Formula; Space group; System; experiment; Theory; Result
Lu2Zr2O7 pyrochlore; -; -; -; PBEsol; "arithmetic mean of the Voigt and Reuss shear moduli 95.40 GPa; E_VRH 243.6 GPa; C11 331.8 GPa; C12 107.1 GPa; C44 85.52 GPa"
CdHgS2; P-4m2; -; -; PBEsol; "arithmetic mean of the Voigt and Reuss shear moduli 16.60 GPa; E_VRH 45.66 GPa; C11 89.66 GPa; C12 38.86 GPa; C13 54.78 GPa"
tetragonal ordered Sc0.5In0.5N; P4/mmm; -; -; PET-OMAD-S (machine-learned potential); "arithmetic mean of the Voigt and Reuss shear moduli 116.4 GPa; E_VRH 287.7 GPa; C11 368.8 GPa; C12 71.32 GPa; C13 116.2 GPa; C33 292.1 GPa"
Sn2Ge3Se3Te2; R3m; -; -; PET-OMAD-S (machine-learned potential); "arithmetic mean of the Voigt and Reuss shear moduli 19.79 GPa; E_VRH 50.91 GPa; VRH Poisson's ratio 0.286; isotropic aggregate V_P 3.265 km/s; polycrystalline shear wave velocity 1.786 km/s; Debye characteristic temperature from elastic data 201.8 K"
Sc2O2Se; I4/mmm; -; -; MACE-MPA-0 (machine-learned potential); "arithmetic mean of the Voigt and Reuss shear moduli 30.00 GPa; E_VRH 80.52 GPa; C11 213.2 GPa; C12 47.01 GPa; C13 29.44 GPa; C33 144.8 GPa"
rhombohedral ordered TiPtGe0.5Si0.5; R3m; -; -; MACE-MPA-0 (machine-learned potential); "arithmetic mean of the Voigt and Reuss shear moduli 57.37 GPa; E_VRH 154.6 GPa; C11 248.9 GPa; C12 131.6 GPa; C13 124.2 GPa; C33 259.6 GPa"
NaBiTe2; P3m1; -; -; PET-OMat-S (machine-learned potential); "arithmetic mean of the Voigt and Reuss shear moduli 3.40 GPa; E_VRH 9.49 GPa; C11 26.41 GPa; C12 24.23 GPa; C13 6.86 GPa; C33 17.88 GPa"
In4Se3S; P3m1; -; -; LDA; "arithmetic mean of the Voigt and Reuss shear moduli 16.14 GPa; E_VRH 41.20 GPa; C11 74.10 GPa; C12 26.11 GPa; C13 15.75 GPa"
orthorhombic indium yttrium aluminum nitride In2YAlN4; Ama2; -; -; PET-OMat-S+D3(BJ) (machine-learned potential); "arithmetic mean of the Voigt and Reuss shear moduli 49.71 GPa; E_VRH 132.7 GPa; highest Γ-point phonon frequency of the simulation cell 666.4 cm-1; energy per atom referenced to the I-4 atomic arrangement 9.292 meV per atom; VRH Poisson's ratio 0.335; isotropic aggregate V_P 5.956 km/s"
hexagonal vanadium ruthenium silicide VRuSi; P-62m; -; -; PET-OMat-S (machine-learned potential); "arithmetic mean of the Voigt and Reuss shear moduli 81.38 GPa; E_VRH 215.7 GPa; C11 334.7 GPa; C12 149.1 GPa; C13 163.7 GPa; C33 244.7 GPa"
ZnTe; F-43m; -; shear modulus 23.5 GPa, Young's modulus 60 GPa (polycrystal, 298 K), C11 71.3 GPa (cubic), C12 40.78 GPa (cubic, single crystal, 298 K, constant E), C44 31.2 GPa (300 K); LDA; "arithmetic mean of the Voigt and Reuss shear moduli 26.33 GPa; E_VRH 68.18 GPa; C11 78.19 GPa; C12 43.87 GPa; C44 35.09 GPa"
trigonal Se; P3121; -; shear modulus 9 GPa, Young's modulus 23.4 GPa (hexagonal, isotropic average from single-crystal elastic constants, ultrasonics), C11 18.7 GPa (hexagonal, single crystal, 300 K), C12 7.1 GPa (hexagonal, single crystal, 300 K), C13 26.2 GPa (hexagonal, single crystal, 300 K); MS2; "arithmetic mean of the Voigt and Reuss shear moduli 6.56 GPa; E_VRH 16.39 GPa; C11 9.42 GPa; C12 3.20 GPa; C13 10.69 GPa"
trigonal ordered Ge0.875Si0.125; P3m1; -; -; PET-OMAD-S (machine-learned potential); "arithmetic mean of the Voigt and Reuss shear moduli 41.97 GPa; E_VRH 104.4 GPa; C11 128.0 GPa; C12 43.69 GPa; C13 32.46 GPa; C33 139.2 GPa"
tetragonal LaAlGe (lanthanum aluminum germanide); I41md; -; -; SevenNet-l3i5 (machine-learned potential); "arithmetic mean of the Voigt and Reuss shear moduli 34.34 GPa; E_VRH 89.64 GPa; C11 111.4 GPa; C12 53.66 GPa; C13 57.95 GPa; C33 131.4 GPa"
trigonal ordered Mg0.25Cd0.5Zn0.25O; P3m1; -; -; MACE-MPA-0+D3(BJ) (machine-learned potential); "arithmetic mean of the Voigt and Reuss shear moduli 23.05 GPa; E_VRH 64.31 GPa; C11 131.1 GPa; C12 78.36 GPa; C13 83.28 GPa; C33 180.7 GPa"
rhombohedral ordered Sc0.8Ga0.2N; R-3m; -; -; MACE-MPA-0 (machine-learned potential); "arithmetic mean of the Voigt and Reuss shear moduli 132.5 GPa; E_VRH 325.7 GPa; C11 403.9 GPa; C12 113.5 GPa; C13 86.56 GPa; C33 421.7 GPa"
Cu (copper); -; -; shear modulus 48 GPa (polycrystal, 293 K), Young's modulus 125 GPa (annealed), C11 168 GPa (fcc, single crystal, 298 K), C12 121.4 GPa (single crystal, 300 K), C44 75.4 GPa (cubic, single crystal, 298 K), Poisson's ratio 0.35 (annealed); MACE-MPA-0 (machine-learned potential); "arithmetic mean of the Voigt and Reuss shear moduli 45.76 GPa; E_VRH 122.9 GPa; C11 157.6 GPa; C12 117.4 GPa; C44 78.58 GPa; VRH Poisson's ratio 0.343"
Mg5SeTe4; R3m; -; -; MACE-MPA-0 (machine-learned potential); "arithmetic mean of the Voigt and Reuss shear moduli 12.91 GPa; E_VRH 34.89 GPa; C11 60.04 GPa; C12 30.41 GPa; C13 26.26 GPa; C33 65.74 GPa"
tetragonal barium zirconium tin oxide Ba2ZrSnO6; P4/mmm; -; -; SevenNet-l3i5+D3(BJ) (machine-learned potential); "arithmetic mean of the Voigt and Reuss shear moduli 93.07 GPa; E_VRH 231.6 GPa; C11 289.4 GPa; C12 78.12 GPa; C13 82.37 GPa; C33 293.6 GPa"
Ta3GeSi5; Cm; -; -; PET-OMat-S (machine-learned potential); "arithmetic mean of the Voigt and Reuss shear moduli 112.4 GPa; E_VRH 275.8 GPa; VRH Poisson's ratio 0.227; isotropic aggregate V_P 5.857 km/s; polycrystalline shear wave velocity 3.482 km/s; Debye characteristic temperature from elastic data 465.0 K"
monoclinic HfSe2 (hafnium diselenide); P21/c; -; -; SevenNet-0 (machine-learned potential); "arithmetic mean of the Voigt and Reuss shear moduli 26.28 GPa; E_VRH 68.51 GPa"
spinel cobalt(II,III) oxide; -; -; shear modulus 83.7 GPa (polycrystal, 295 K, resonant ultrasound spectroscopy), Young's modulus 219 GPa (polycrystal, 295 K, resonant ultrasound spectroscopy), ordered moment 3.25 μB (for Co, 4.2 K, Co2+ site), Poisson's ratio 0.308 (polycrystal, 295 K, resonant ultrasound spectroscopy); PBEsol; "arithmetic mean of the Voigt and Reuss shear moduli 82.28 GPa; E_VRH 221.2 GPa; largest on-site spin moment 2.007 Bohr magnetons; VRH Poisson's ratio 0.344; isotropic aggregate V_P 7.405 km/s"
tetragonal cadmium zinc telluride Cd2ZnTe3; I-4m2; -; -; r2SCAN; "arithmetic mean of the Voigt and Reuss shear moduli 17.12 GPa; E_VRH 45.36 GPa; C11 70.28 GPa; C12 22.50 GPa; C13 36.18 GPa"
orthorhombic Mg2SnO4 (magnesium orthostannate); Pbam; -; Mg2SnO4 (spinel, Fd-3m): longitudinal speed of sound 6.83 km/s (polycrystal); r2SCAN; "arithmetic mean of the Voigt and Reuss shear moduli 89.88 GPa; E_VRH 224.5 GPa; E − E(Imma) 33.34 meV per atom; VRH Poisson's ratio 0.249; isotropic aggregate V_P 7.373 km/s"
CdMgSSe; P3m1; -; -; PET-OMat-S (machine-learned potential); "arithmetic mean of the Voigt and Reuss shear moduli 16.66 GPa; E_VRH 44.77 GPa; C11 71.12 GPa; C12 39.67 GPa; C13 32.67 GPa; C33 78.00 GPa"
hexagonal Fe2PI; P-6m2; -; -; PET-OMat-S (machine-learned potential); "arithmetic mean of the Voigt and Reuss shear moduli 23.04 GPa; E_VRH 60.54 GPa; C11 93.43 GPa; C12 31.48 GPa; C13 29.05 GPa; C33 124.4 GPa"
Ge7Si3; R3m; -; -; PET-OMat-S (machine-learned potential); "arithmetic mean of the Voigt and Reuss shear moduli 48.78 GPa; E_VRH 117.2 GPa"
orthorhombic vanadium titanium germanide VTiGe2; Immm; -; -; PET-OMat-S (machine-learned potential); "arithmetic mean of the Voigt and Reuss shear moduli 40.22 GPa; E_VRH 109.2 GPa; highest Γ-point phonon frequency of the simulation cell 323.2 cm-1"
cubic RbSnI3 (rubidium tin iodide); Pm-3m; -; -; PBEsol; "arithmetic mean of the Voigt and Reuss shear moduli 7.75 GPa; E_VRH 20.30 GPa; C11 44.58 GPa; C12 4.47 GPa; C44 3.58 GPa; VRH Poisson's ratio 0.310"
ZrWN2; Pmm2; -; -; PET-OMat-S (machine-learned potential); "arithmetic mean of the Voigt and Reuss shear moduli 177.8 GPa; E_VRH 445.3 GPa; VRH Poisson's ratio 0.252; isotropic aggregate V_P 6.912 km/s; polycrystalline shear wave velocity 3.980 km/s; Debye characteristic temperature from elastic data 588.0 K"
R8 Si; R-3; -; "Si (Fd-3m): shear modulus 65 GPa (single crystal, approximate), longitudinal speed of sound 8.43 km/s (approximate); Si (cubic, Fd-3m): Knoop hardness 1150 kgf/mm² (298 K); Si (diamond cubic, Fd-3m): Young's modulus 179 GPa (298 K), Poisson's ratio 0.28 (300 K, (100) orientation)"; PET-OMat-S (machine-learned potential); "arithmetic mean of the Voigt and Reuss shear moduli 55.21 GPa; E_VRH 133.8 GPa; E − E(Ia-3) 14.99 meV per atom; VRH Poisson's ratio 0.211; empirically predicted hardness H_V 8.337 GPa; isotropic aggregate V_P 7.683 km/s"
tetragonal intermetallic PtIn2; I4/mcm; using the PtTl2 cell parameters; -; r2SCAN; "arithmetic mean of the Voigt and Reuss shear moduli 21.71 GPa; E_VRH 57.50 GPa; C11 91.87 GPa; C12 34.28 GPa; C13 25.40 GPa; C33 143.8 GPa"